First-principles data

At the PET-OMat-S (machine-learned potential) level, Ge3Si7 (Cm) (remark: without LO-TO splitting) shows a top optical phonon of 482 cm-1. Experimentally, Ge3Si7 (alloy, Fd-3m) has a highest zone-centre phonon of 499 cm⁻¹ (film, Raman).
At the HSE06 hybrid DFT level, ordered Mg0.2Cd0.8O (I4/m) (uniaxial strain ε = -2% along [100]) shows a calculated band gap of 1.31 eV.
According to DFT (PBEsol), MgSc2N (P63/mmc) (+3% biaxial strain in the (0001) plane) has a volume of 18.3 Å³/atom.
At the PBEsol+SOC level, Co2Ni3Pt (P3m1) ((0001) biaxial strain, ε = -1.2%) shows a density of states within about 0.2 eV of the Fermi level of 1.226 states/eV per atom, a largest spin moment on one atom of 1.744 μB and a largest orbital moment on one atom, in size of 0.081 μB.
At the r2SCAN meta-GGA level, CdS4SiTl2 (I-42m) (constrained to the Tl2CdGeS4 lattice) shows a mean distance to the nearest neighbour of 2.481 Å and a mean distance from the Si site to its 4 nearest neighbours of 2.151 Å.
According to PET-OMAD-S (machine-learned potential), Sn3Te (I-4) has a shear modulus (Hill average) of 7.05 GPa, a Young's modulus (Hill average) of 20.07 GPa, an elastic constant C11 of 59.16 GPa, an elastic constant C12 of 43.47 GPa, an elastic constant C13 of 33.11 GPa and an elastic constant C33 of 58.65 GPa.
According to DFT (PBEsol), Co7Mo (P-6m2) has a lowest optical phonon at the zone centre (negative if imaginary) of 134.9 cm⁻¹.
At the HSE06 hybrid DFT level, ordered Mo1.5W1.5Si (R32) (+2% equibiaxial strain in (0001), other strain components zero) shows a density of states within about 0.2 eV of the Fermi level of 0.350 states/eV per atom, an energy relative to the unstrained cell of 23.25 meV/atom and a mean in-plane stress, positive in tension of 12.16 GPa.
At the DFT (PBEsol) level, Co8RuIr (P3m1) shows an energy of formation of 0.09 eV/atom.
According to HSE06 hybrid DFT, GaBr2I (P63/mmc) has a calculated band gap of 2.23 eV.
According to DFT (PBEsol), CsH2O8P2Sc (P21/c) ([100] axis strained by +4.5%, remaining dimensions unchanged) has a lowest optical phonon at the zone centre (negative if imaginary) of 27.99 cm⁻¹, a mean electronic relative permittivity of 2.870 and a long-wavelength refractive index (mean over directions) of 1.694.
At the PBEsol+D3 level, FI3Si (Pnma) (under 4.5 GPa pressure) shows a calculated smallest direct gap of 2.724 eV.
According to r2SCAN meta-GGA, Co4NiCu3 (R-3m) (+1% biaxial strain in the (10-10) plane) has a calculated band gap of 0.00 eV.
At the DFT (PBEsol) level, TbPtP (F-43m) shows a lowest optical phonon at the zone centre (negative if imaginary) of 133.6 cm⁻¹.
According to DFT (PBEsol), Au3Cr (Pm-3m) (↑↑↓ spin order) has a mean distance to the nearest neighbour of 2.858 Å.
At the SevenNet-l3i5 (machine-learned potential) level, Sr2PtNiO6 (R-3) shows a bulk modulus of 132 GPa.
At the r²SCAN0 level, double perovskite strontium aluminum tantalate (+1.5% equibiaxial strain in (110), other strain components zero) shows a calculated smallest direct gap of 6.118 eV and a median energy of the optical transitions of 12.14 eV.
At the HSE06 hybrid DFT level, NPdV3 (Pm-3m) shows a bulk modulus of 260 GPa.
At the r2SCAN meta-GGA level, Cr2N4TiV (Pmm2) (under 1.5 GPa pressure) (remark: doubtful) shows a net moment of 0.39 μB/atom.
At the BEEF-vdW level, UIrSb (F-43m) shows a net moment of 0.67 μB/atom.
According to r²SCAN0, BeSe3Te2Zn4 (Imm2) has a calculated band gap of 3.15 eV.
According to DFT (PBEsol), CoNiCu3 (Imm2) has a net moment of 0.41 μB/atom.
At the DFT (PBEsol) level, Ca2CoO3 (Immm) (constrained to the Ca2MnO3 lattice) shows a density of states within about 0.4 eV of the Fermi level of 0.676 states/eV per atom and a largest spin moment on one atom of 2.474 μB.
At the SOGGA level, C28H20N2O2S2 (P21/c) shows a calculated band gap of 1.17 eV.
According to HISS, ErAlSi2 (P-3m1) has a net moment of 0.75 μB/atom.
According to r2SCAN meta-GGA, Pd8Te (I4/mmm) (uniaxial strain ε = +2.25% along [110]) has a mean transverse strain of -1.032 %.
At the r2SCAN meta-GGA level, Sr2CaSe3 (Cmcm) (remark: doubtful) shows a mean electron mass of 0.55 m_e.
According to HLE17, AgAuS8V4 (Cm) (under 1.5 GPa pressure) has a density of states within about 0.4 eV of the Fermi level of 0.638 states/eV per atom.
According to HSE06 hybrid DFT, Hg3SSe2 (P3m1) (constrained to the Cd3SSe2 lattice) has a calculated band gap of 0.00 eV.
According to r2SCAN meta-GGA, CrMoPt2Ti4 (P4/mmm) (constrained to the Ti4CrMoCo2 lattice) has a calculated band gap of 0.00 eV.
At the MACE-MPA-0 (machine-learned potential) level, Co2La3NiSn3 (P-62m) shows a lowest optical phonon at the zone centre (negative if imaginary) of 76.92 cm⁻¹.
According to DFT (PBEsol), RhSn2 (Fm-3m) has a volume of 21.1 Å³/atom. Experiment gives RhSn2 (I4/mcm) a volume of 19.37 Å³/atom (diffraction).